{"compound": "MgLaNi2Bi2", "space_group": "#164", "method": "MS0", "formation enthalpy [eV/atom]": -0.43}
{"compound": "NaLiS", "space_group": "#216", "method": "DFT (PBEsol)", "calculated bandgap [eV]": 3.06}
{"compound": "Co4AgRuAl4", "space_group": "P2/m", "method": "HSE06 hybrid DFT", "remark": "doubtful", "formation enthalpy [eV/atom]": -0.20}
{"compound": "MoPt2Ni", "space_group": "#123", "method": "r2SCAN+rVV10", "V/N [Å³ per atom]": 14.1}
{"compound": "Sn2S3Te", "space_group": "#164", "system": "+1% equibiaxial strain in (0001)", "method": "rVV10", "remark": "without LO-TO splitting", "ω_max(Γ) [1/cm]": 269}
{"compound": "15R-zinc sulphide", "system": "+2.4% [11-20] uniaxial strain", "method": "DFT (PBEsol)", "min. optical phonon freq. at Γ (imag. as negative) [1/cm]": 47.47, "average ε_∞": 6.046, "static refractive index n(0) averaged over directions": 2.459, "measured": "unstrained ZnS (phase not stated): electronic permittivity = 5.2 (optical dielectric constant), refractive index = 2.356 (Ag-activated)"}
{"compound": "SrAuSF", "space_group": "#129", "method": "DFT (PBEsol)", "calculated bandgap [eV]": 0.33}
{"compound": "ZnV2O6 (zinc metavanadate)", "space_group": "#38", "system": "+1% equibiaxial strain in (001)", "method": "r2SCAN meta-GGA", "ε(0)": 14.5, "measured": "unstrained ZnV2O6 (C2/m): static permittivity = 14.6 (polycrystal, microwave dielectric measurement)"}
{"compound": "ZrTiVN3", "space_group": "#44", "method": "DFT (PBEsol)", "aggregate compressional wave velocity V_P [km s⁻¹]": 8.637, "aggregate shear-wave velocity V_S [km s⁻¹]": 4.805, "Debye temperature (elastic) [K]": 741.2}
{"compound": "IrRhPt10", "space_group": "C2/m", "system": "+3% biaxial strain in the (001) plane", "method": "r2SCAN meta-GGA", "remark": "without LO-TO splitting", "ω_max(Γ) [1/cm]": 191}
{"compound": "CaZnGe", "space_group": "#216", "method": "HSE06 hybrid DFT", "formation enthalpy [eV/atom]": -0.35}
{"compound": "Sc2SiGeSe6", "space_group": "#146", "system": "-3% equibiaxial strain in (0001)", "method": "rVV10", "V/N [Å³ per atom]": 24.2}
{"compound": "LaMnSbO6", "space_group": "#149", "method": "PBEsol+U", "maximum site-projected spin moment [μB]": 3.132}
{"compound": "SrCu2O2", "space_group": "#141", "system": "under uniaxial strain of +2% in the [001] direction, other dimensions fixed", "method": "r2SCAN meta-GGA", "E_strained − E_unstrained [meV/atom]": 3.584, "longitudinal stress in uniaxial tension (+) or compression (−) [GPa]": 3.773}
{"compound": "B2 VRu", "system": "+3% [111] uniaxial strain", "method": "r2SCAN meta-GGA", "electronic density of states near the Fermi level (within about 0.2 eV) [states/eV per atom]": 1.567, "average Fermi velocity [10⁵ m/s]": 3.094, "E_strained − E_unstrained [meV/atom]": 9.385, "longitudinal stress in uniaxial tension (+) or compression (−) [GPa]": 7.347}
{"compound": "SrVF6", "space_group": "#166", "system": "+1% equibiaxial strain in (11-20)", "method": "LDA+U", "magnetic moment [μB/atom]": 0.12}
{"compound": "VNbRh6", "space_group": "P4/mmm", "method": "HSE06 hybrid DFT", "formation enthalpy [eV/atom]": -0.59}
{"compound": "SrHg3F8", "space_group": "#221", "method": "DFT (PBEsol)", "remark": "doubtful: the cell and its end members may not have kept one structure", "mixing enthalpy with respect to Fm-3m SrF2 and Fm-3m HgF2 [meV/atom]": 5.809}
{"compound": "ZnCdAt4", "space_group": "#17", "method": "HSEsol", "calculated lowest direct band-gap energy E_dir [eV]": 2.591}
{"compound": "LaGaSe2", "space_group": "P21", "system": "+3% biaxial strain in the (001) plane", "method": "MACE-MPA-0 (machine-learned potential)", "remark": "without LO-TO splitting", "ω_max(Γ) [1/cm]": 179}
{"compound": "Mg2Hg2SSe3", "space_group": "P3m1", "system": "-3% biaxial strain in the (10-10) plane, other dimensions held", "method": "HSE06 hybrid DFT", "calculated bandgap [eV]": 1.03}
{"compound": "Ga4SbAs3", "space_group": "#215", "method": "DFT (PBEsol)", "remark": "without LO-TO splitting", "ω_max(Γ) [1/cm]": 249}
{"compound": "Au3Zn", "space_group": "#187", "method": "MACE-MPA-0 (machine-learned potential)", "V/N [Å³ per atom]": 17.4, "measured": "Au3Zn (Cmce): volume = 16.26 Å³/atom (diffraction)"}
{"compound": "V2B", "space_group": "I4/mcm", "method": "LAK", "remark": "doubtful: it includes the strain energy of another functional's geometry", "formation enthalpy [eV/atom]": -0.60}